HSE06+D3 gives YLF (YLF) a mean atomic volume of 12 Å³/atom. Experiment gives it a volume of 11.93 Å³/atom (diffraction). revPBE predicts that γ-TiAl (space group P4/mmm) has a spin contribution to the Ti magnetic moment of 0.00 Bohr magnetons. DD-r2SCANH with spin-orbit coupling predicts that orthorhombic barium thorium selenide (Ba₃ThSe₇) (space group Imm2, #44) (at the r2SCAN+rVV10 geometry) has a calculated band gap E_g of 2.1 eV. G0W0@r2SCAN, plus r2SCAN's shift by spin-orbit coupling predicts that orthorhombic cesium triborate (space group P2₁2₁2₁, #19) (r2SCAN-optimized structure) has a calculated band gap E_g of 8.8 eV. In the lab, it shows an optical gap of 7.42 eV (absorption edge). vdW-DF-cx gives Ruddlesden-Popper strontium orthotitanate a ΔE_f of -3.2 eV atom⁻¹. Experiment gives it a formation enthalpy of -2287.8 kJ/mol, or -3.3874 eV/atom (tetragonal, 298 K). r2SCAN+rVV10 gives C15 HfV2 (space group Fd-3m) a mean atomic volume of 17 Å³/atom. In the lab, it shows a volume of 16.54 Å³/atom (diffraction). r²SCAN predicts that Heusler SnCuRh₂ (space group Fm-3m, #225) has a mean atomic volume of 15 Å³/atom. Measurements on it find a volume of 14.51 Å³/atom (diffraction). r2SCANh predicts that trigonal calcium zinc phosphide (CaZn₂P₂) (space group P-3m1, #164) has a mean atomic volume of 19 Å³/atom. Experimentally, it has a volume of 19.31 Å³/atom (diffraction). r2SCAN0 predicts that A15 niobium-germanium has a lattice parameter along the a axis of 5.122 Å. When it is measured, a = 5.174 Å (A15, neutron irradiated to 3.4e19 n/cm2, disordered, X-ray diffraction). HSE06 gives monoclinic Ga₂BaGe₂O₈ (space group P2₁/c, #14) a calculated min. direct gap of 5.33 eV. r2SCAN+D3 predicts that orthorhombic calcium tantalum oxynitride (space group Pmc2₁, #26) has a mean atomic volume of 12 Å³/atom. r²SCAN gives double perovskite strontium aluminum niobate (at the r2SCAN+rVV10 geometry) (remark: of the electrons alone, at long wavelengths) an optical refractive index of 2.06 and a refractive index anisotropy (Δn) of 0.000.